{"formula": "Co2NiPd6(001) surface", "sg": "Fmmm", "case": "11.4 Å slab", "xc": "r²SCAN", "theoretical bandgap energy [eV]": 0.00}
{"formula": "CuMgP(10-10) surface", "sg": "P63mc", "case": "13.7 Å slab", "xc": "r²SCAN+rVV10", "theoretical bandgap energy [eV]": 0.00}
{"formula": "Fe11Si", "sg": "Cmmm", "case": "(010) surface, 17.7 Å film", "xc": "HSE06", "theoretical bandgap energy [eV]": 0.00}
{"formula": "ordered Mg0.2Zn0.4Hg0.4S0.6Se0.4", "sg": "C2", "xc": "HSE06", "theoretical bandgap energy [eV]": 1.74}
{"formula": "In2Sb2Se3Te3", "sg": "C2/m", "case": "sheet, 1 layer", "xc": "HSE06+D3(BJ)", "theoretical bandgap energy [eV]": 0.00}
{"formula": "Ru2CoCu", "sg": "P-6m2", "case": "(11-20) surface, 6.5 Å film", "xc": "HSEsol", "theoretical bandgap energy [eV]": 0.00}
{"formula": "Mg3ZnAl", "sg": "C2/m", "case": "(001) surface, 8.3 Å film", "xc": "GGA-PBEsol", "theoretical bandgap energy [eV]": 0.00}
{"formula": "Ba4Ca5Sr4", "sg": "I4/m", "xc": "r²SCAN+D3(BJ)-ATM", "theoretical bandgap energy [eV]": 0.00}
{"formula": "L21 AlHfNi2", "xc": "vdW-DF-cx", "theoretical bandgap energy [eV]": 0.00, "measured": "band gap 0 eV (a metal, no gap)"}
{"formula": "GaIr2W", "case": "(110)-oriented slab, ~10 Å thick, outermost Ga replaced by Al", "xc": "GGA-PBEsol", "theoretical bandgap energy [eV]": 0.00}
{"formula": "Al3Fe5", "sg": "Cmmm", "xc": "HISS", "theoretical bandgap energy [eV]": 0.00}
{"formula": "Pt5Al", "sg": "Cmmm", "case": "(010) surface, 11.7 Å film", "xc": "HSE06", "theoretical bandgap energy [eV]": 0.00}
{"formula": "BPd2(001) surface", "sg": "Pnnm", "case": "7.8 Å slab", "xc": "HSE06", "theoretical bandgap energy [eV]": 0.00}
{"formula": "CoIrTa4(101) surface", "sg": "P4/mcc", "case": "9.8 Å slab", "xc": "HISS", "theoretical bandgap energy [eV]": 0.00}
{"formula": "As2BRb3", "sg": "C2/c", "xc": "HISS", "theoretical bandgap energy [eV]": 2.18}
{"formula": "HfZr3O8", "sg": "Pm", "xc": "r²SCANh", "theoretical bandgap energy [eV]": 4.37}